Within DFT-PBE, tetragonal Ru3PtVSi5 (No. 99) is found to have a volume of 13.1 Å³/atom. Within rSCAN, antifluorite lithium selenide is found to have a volume of 18.0 Å³/atom. As measured, it has a volume of 18.05 Å³/atom (diffraction).